Computed values

mullite-type Bi2Al4O9 by GGA-PBEsol => volume 11.9 Å³/atom; vs experimental value: volume 11.91 Å³/atom (diffraction)
ScBiAl2O6 (P4/mmm) by MACE-MPA-0 (machine-learned potential) => volume 10.3 Å³/atom